DFT results

Q: What does DFT-r2SCAN give for Fe8TaHf3 [P3m1, #156]?
A: The bulk modulus K is 157 GPa.
In experiments on Fe8TaHf3 (alloy, P63/mmc), the bulk modulus is 247 GPa (synchrotron X-ray diffraction to 10 GPa).

Q: What does r²SCAN+rVV10 give for NbZr2Ge2 [P4/mbm, #127]?
A: The elongation of the Wulff shape is 1, the flatness of the equilibrium crystal shape is 1.01, the Wulff-shape surface energy Σγ_hkl A_hkl/ΣA_hkl is 2.25 J/m², the formation energy of a 5 nm nanoparticle is -0.539 eV atom⁻¹ and the sphericity of the Wulff shape is 0.96.

Q: What does DFT-r2SCAN give for the (1-20) surface of BaBiHf7O16 [P1]?
A: The surface energy σ is 0.81 J/m².

Task: estimate the r²SCAN+rVV10 result for LiSnP [P63mc].
Answer: formation enthalpy -0.32 eV atom⁻¹

Task: estimate the HSE06 with spin-orbit coupling result for Ag3AsSe4 [I-42m, #121].
Answer: minimum direct gap minus fundamental gap from HSE06 with spin-orbit coupling 0.00 eV and E_g(HSE06) − E_g(HSE06+SOC) 0.09 eV

Task: estimate the DFT-r2SCAN result for the (001) surface of γ-TiCu [P4/nmm].
Answer: surface energy σ 2.02 J/m²

Q: What does r²SCAN+rVV10 give for In3Ni [Pnma, #62]?
A: The net spin moment is 0.00 μB per atom.

Q: What does the study of doping limits (r²SCAN, against HSE06's band edges) give for Y2MgSe4 [Fd-3m]?
A: The upper limit of the Fermi level under n-type doping, measured down from the CBM is -0.74 eV and the p-type Fermi level limit above E_v is 0.36 eV.

Task: estimate the BEEF-vdW, on RPBE's structures result for the (110) surface of Co2InSn [Fm-3m].
Answer: O adsorption energy (BEEF-vdW) 0.06 eV

Q: What does r²SCAN+U give for VTiO4 [P2/c, #13]?
A: The highest magnetic moment on any atom is 0.79 μ_B, the magnetization is 0.19 T and the energy of the lowest non-ferromagnetic order relative to the ferromagnetic state is 2 meV per magnetic atom.

Q: What does r²SCAN+U give for NbMo31O48 [R3]?
A: The mean atomic volume is 12.0 Å^3/atom.

Q: What does the study of doping limits (r²SCAN, against HSE06's band edges) give for normal spinel In2MgS4?
A: The upper limit of the Fermi level under n-type doping, measured down from the CBM is 0.22 eV, the p-type Fermi level limit above E_v is 1.29 eV and the lower of the n-type and p-type doping limits is 0.22 eV.

Task: estimate the DFT-PBEsol result for the (10-13) surface of CaAcIn [P63/mmc].
Answer: surface energy σ 0.88 J/m²

Q: What does DFT-HSE06 give for SnCu2Se2S [Cmc21, #36]?
A: The calculated minimum direct energy gap is 0.46 eV.

Q: What does DFT-r2SCAN give for Nb3Ge [P42/n, #86]?
A: The shear modulus μ is 69 GPa and the modulus of elasticity in tension is 184 GPa.

Task: estimate the HSE06, with the vacuum from r²SCAN+rVV10 result for the (11-20) surface of HoCuTeS [P3m1] (remark: 4f levels left out).
Answer: HSE06 ionisation potential (IP) for the lowest-energy facet 4.65 eV and E_vac − E_C (HSE06) 3.03 eV